DFT results

Crystal; Symmetry; measured; Functional; ΔHf [eV/atom]
BaZnSeTe; R3m; -; PET-OMat-S (machine-learned potential); -0.96
NaCl-type ScAs; -; formation enthalpy -1.39 eV/atom (298 K, thermochemical tables); r2SCAN; -1.61